| Compound | Symmetry | Case | observed | Functional | Incompressibility [GPa] |
|---|---|---|---|---|---|
| In5ScN6 | Pmm2 | - | - | PBE | 124 |
| MgGeN2 | P3m1, no. 156 | - | - | SevenNet-l3i5 (machine-learned potential) | 136 |
| HfWB | P3m1, no. 156 | in the HfWC lattice | - | PET-OMat-S (machine-learned potential) | 234 |
| Co3PtPdNi | Pmm2, no. 25 | - | - | PET-OMat-S (machine-learned potential) | 153 |
| ScGa2AlN4 | P-42m | - | - | PET-MAD-S 1.6 (machine-learned potential) | 179 |
| InSc3O6 | Cm, no. 8 | - | - | MACE-MPA-0 (machine-learned potential) | 143 |
| zinc-blende GaN | F-43m | - | GaN (wurtzite, P63mc): bulk modulus 195 GPa | PBEsol | 188 |
| KEuNi2As2 | P-3m1, no. 164 | - | - | PET-OMat-S (machine-learned potential) | 49 |
| hexagonal GeO2 | - | - | bulk modulus 30.5 GPa (quartz) | SevenNet-l3i5 (machine-learned potential) | 39 |
| Rb2WCl6 | Fm-3m, no. 225 | in the Cs2WCl6 lattice | - | PBE | 5 |
| Sc2InN3 | P-3m1 | - | - | PBEsol | 202 |
| BAs | P-6m2, no. 187 | - | BAs (zinc blende, F-43m): bulk modulus 148 GPa | LDA | 64 |
| Sr2AsH | P4/mmm, no. 123 | - | - | PBE | 36 |
| ZnSnO2 | I4mm, no. 107 | - | - | SevenNet-0+D3(BJ) (machine-learned potential) | 85 |
| Na6SbBi | P-6m2, no. 187 | - | - | PBE | 18 |
| LaSc3N4 | Cmmm, no. 65 | - | - | PET-OMAD-S (machine-learned potential) | 168 |
| RbSr2AsI2 | P-6m2 | - | - | PBEsol | 23 |
| HfZr3N4 | Cmmm, no. 65 | - | - | PET-OMat-S (machine-learned potential) | 240 |
| LaBiAl2O6 | P4/mmm, no. 123 | - | - | SevenNet-l3i5+D3(BJ) (machine-learned potential) | 212 |
| Ir7Ni | C2/m, no. 12 | - | - | PET-OMat-S (machine-learned potential) | 311 |
| HfTi4N5 | I4/m, no. 87 | - | - | PET-OMat-S (machine-learned potential) | 264 |
| NaCaLaCl6 | P312, no. 149 | - | - | PET-MAD-S 1.6 (machine-learned potential) | 27 |
| CoNi2TeO6 | R3, no. 146 | - | - | MACE-MPA-0 (machine-learned potential) | 170 |
| TiWC2 | P4/mmm, no. 123 | - | - | PBE | 317 |
| InGa2AlSb4 | Cm | - | - | PET-OMAD-S (machine-learned potential) | 46 |
| Mg2GeZnO4 | P4mm, no. 99 | - | - | SevenNet-l3i5 (machine-learned potential) | 40 |
| SiGe | P63/mmc, no. 194 | - | - | RPBE | 61 |
| Pd | Fm-3m, no. 225 | - | bulk modulus 180.8 GPa (fcc) | PET-OMAD-S (machine-learned potential) | 206 |
| B1 PbS | - | starting from the R3m structure | bulk modulus 59.3 GPa (galena, single crystal, 298 K, from single-crystal elastic constants) | PBEsol | 60 |
| YTaS4 | C2/c, no. 15 | - | - | SevenNet-l3i5 (machine-learned potential) | 70 |
| YS | Fm-3m, no. 225 | in the ScS lattice | YS (Fm-3m): bulk modulus 93 GPa (powder, high-pressure energy-dispersive XRD) | PBE | 186 |
| In2SbAs | P-4m2, no. 115 | - | - | PBEsol | 47 |